Calculated properties

Crystal & Symmetry & System & Method & Volume [Å^3/atom] & measured \\
\hline
eta-AuSn4 & Ccce, no. 68 & - & r2SCAN & 25.5 & AuSn4 (Aea2): volume = 24.84 Å³/atom (diffraction) \\
ThIr2 & Fd-3m, no. 227 & - & MACE-MPA-0 (machine-learned potential) & 19.1 & volume = 18.73 Å³/atom (diffraction) \\
rock salt CdTe & Fm-3m, no. 225 & biaxially strained by +0.5% in the (001) plane & PBEsol & 27.0 & unstrained CdTe (F-43m): volume = 34.01 Å³/atom (diffraction) \\
SnMgSiGeN4 & Cm, no. 8 & biaxially strained by +1% in the (001) plane & PET-OMAD-S (machine-learned potential) & 12.8 & - \\
InAlSb2 & P3m1, no. 156 & - & r2SCAN & 32.2 & - \\
Pt2PdNiSi4 & Pm, no. 6 & pressure: 10 GPa & MACE-MPA-0 (machine-learned potential) & 13.7 & - \\
ZnGeSi2N4 & I-4, no. 82 & pressure: 3 GPa & MACE-MPA-0 (machine-learned potential) & 11.4 & - \\
CdSnGe2O7 & C2, no. 5 & biaxially strained by -2.4% in the (001) plane & LDA & 12.3 & - \\
RbLaAsCl & R3m, no. 160 & biaxially strained by +0.5% in the (0001) plane & PBEsol & 33.0 & - \\
MgS & P63mc, no. 186 & biaxially strained by -1.2% in the (0001) plane & PBE+D3 & 22.7 & unstrained MgS (Fm-3m): volume = 17.61 Å³/atom (diffraction) \\
Al2SbBi & P4mm, no. 99 & - & PBE+D3(BJ) & 26.6 & - \\
Suzuki phase Na6MnCl8 & - & uniaxial [110] strain of -1.5% & MACE-MPA-0 (machine-learned potential) & 24.2 & unstrained Na6MnCl8 (Fm-3m): volume = 23.59 Å³/atom (diffraction) \\